Calculated properties

We ran PET-OMat-S (machine-learned potential) on L12 FeNi3 (-4.5% (001) biaxial strain) and found that its volume is 10.4 Å³/atom. In the lab, unstrained FeNi3 (Pm-3m) shows a volume of 11.14 Å³/atom (diffraction).

When Al3PAs2 in P3m1 is calculated with LDA, the theoretical smallest direct gap is 2.003 eV.

When CdVSb2 in R3m is calculated with PBEsol, the volume is 26.3 Å³/atom.

We ran PBEsol on Ti2SrBaO6 in P4/mmm (uniaxial [110] strain of -1.6%) and found that its energy relative to the unstrained cell is 3.011 meV/atom and its uniaxial stress, positive in tension is -4.856 GPa.

When NiCo6Cu in Pm is calculated with PET-OMat-S (machine-learned potential), the lowest optical phonon at the zone centre (negative if imaginary) is 91.45 cm⁻¹.

We ran r2SCAN on MoLiRb2F6 in Fm-3m (constrained to the Cs2LiMoF6 lattice) and found that its net magnetic moment is 0.30 μB/atom.

We ran PBEsol on Al3TaTi2 in Pmmm and found that its volume is 16.0 Å³/atom.

When PdMn in R-3m is calculated with RPBE (remark: not the ground state), the net magnetic moment is 2.16 μB/atom.

We ran PBE on Zr2SrBaSe6 in P-6m2 and found that its lowest optical phonon at the zone centre (negative if imaginary) is -66.55 cm⁻¹.

We ran LDA on Co2Pd in P-3m1 (+1.5% uniaxial strain along [0001], other dimensions held) and found that its net magnetic moment is 1.24 μB/atom.

We ran PBE on Sn6ZnMn6 in P6/mmm and found that its formation energy is 0.07 eV/atom.

We ran PBEsol on GeScInSe4 in I-4m2 and found that its formation energy is -0.74 eV/atom.

When Ti5HfCN5 in Cm (+0.5% uniaxial strain along [100]) is calculated with GFN1-xTB (tight binding), the energy relative to the unstrained cell is 0.254 meV/atom and the uniaxial stress, positive in tension is 1.398 GPa.

When Tl2TeCl6 in Fm-3m (under 1 GPa) is calculated with PBEsol, the volume is 26.2 Å³/atom. As measured, Tl2TeCl6 (Fm-3m) at ambient pressure has a volume of 28.68 Å³/atom (diffraction).

When TaAlF5 in Immm (+1.5% biaxial strain in the (001) plane) is calculated with PBE+D3(BJ), the volume is 13.9 Å³/atom.

We ran GW (G₀W₀@LDA) on stishovite (SiO2) in P42/mnm (-3.6% uniaxial strain along [110]) and found that its theoretical smallest direct gap is 8.303 eV. In the lab, unstrained SiO2 (P42/mnm) shows an optical gap of 8.75 eV (single crystal, 290 K, optical absorption threshold).

When Cu2SSe in P-6m2 is calculated with AM05, the formation energy is 0.00 eV/atom.

When GeSn2N4 in P21/m (uniaxial [001] strain of +1%) is calculated with PBEsol, the mean electron effective mass is 0.13 m_e.

We ran PBEsol on FeCl2 in Pnn2 and found that its formation energy is -0.68 eV/atom. In the lab, FeCl2 (lawrencite, R-3m) shows a formation enthalpy of -341.8 kJ/mol (298 K).

We ran PET-MAD-S 1.6 (machine-learned potential) on Cu5ZnP2BiAs in Amm2 and found that its volume is 16.1 Å³/atom.

When Ti2SrPbO6 in Amm2 is calculated with MACE-MPA-0 (machine-learned potential) (remark: without LO-TO splitting), the highest zone-center phonon frequency is 774 cm-1.

When BiSbTe3 in Pmc21 is calculated with SCAN, the hole mass (harmonic mean over directions) is 0.212 m_e. As measured, BiSbTe3 (R-3m) has a hole mass of 0.14 m_e (single crystal, cyclotron mass, p-type metallic sample, Shubnikov-de Haas oscillations).

We ran GW (G₀W₀@PBE) on MgInGaSnN4 in Pm and found that its theoretical band gap is 1.18 eV.

We ran HSEsol on MgCd3S4 in Amm2 and found that its theoretical smallest direct gap is 2.369 eV.

When NbSi2C3 in P3m1 (-2.4% (11-20) biaxial strain) is calculated with MS2, the density of states within about 0.4 eV of the Fermi level is 0.269 states/eV per atom.

We ran PET-OMat-S (machine-learned potential) on Ru6MoCr in Pmm2 and found that its lowest optical phonon at the zone centre (negative if imaginary) is 111.6 cm⁻¹.

We ran r2SCAN on Fe2MnO4 in Fd-3m and found that its density of states within about 0.4 eV of the Fermi level is 1.004 states/eV per atom, its spin polarisation near the Fermi level is 6.16 % and its largest spin moment on one atom is 4.143 μB. In experiments on it, the ordered moment is 4.6 μB (spinel, for Mn, 4.2 K, tetrahedral A site, neutron diffraction).

We ran PBEsol on AlPt in R-3m and found that its volume is 14.7 Å³/atom.

When CuGaS2 in R-3m (+1.5% biaxial strain in the (0001) plane) is calculated with SevenNet-l3i5 (machine-learned potential), the volume is 16.2 Å³/atom. When unstrained CuGaS2 (I-42d) is measured, the volume is 18.75 Å³/atom (diffraction).

When ZnCd2Se3 in I-4m2 is calculated with PET-OMAD-S (machine-learned potential), the formation energy is -0.59 eV/atom.

When LuPO4 in P6222 is calculated with PBEsol, the density is 5.483 g/cm³, the mean distance to the nearest neighbour is 1.659 Å, the lattice constant a is 6.763 Å, the lattice constant c is 6.191 Å and the mean distance from the Lu site to its 8 nearest neighbours is 2.353 Å. Experimentally, LuPO4 (I41/amd) has a density of 6.53 g/cm³.

When TiAl3O6 in R3 is calculated with PBEsol, the net magnetic moment is 0.10 μB/atom.